Calculations on lithium lead manganese chloride (Li2PbMnCl6) (space group P-1, triclinic) (FM configuration) with HSE06 yield a computed band gap of 4.33 eV.
With vdW-DF-cx, we obtain for the Ti-Ni compound TiNi3 (space group Pmmn, orthorhombic) a volume of 11.4 Å³/atom. Measurements on TiNi3 (P63/mmc) find a volume of 11.67 Å³/atom (diffraction).
Calculations on the Ti-V-W compound TiV5W2 (space group I4/mmm, tetragonal) with r²SCAN yield a computed band gap of 0.00 eV.
Calculations on tin zinc oxide (SnZnO2) (space group P21/m, monoclinic) with r²SCAN+rVV10 (remark: doubtful: it includes the strain energy of another functional's geometry) yield a formation energy of -1.43 eV/atom.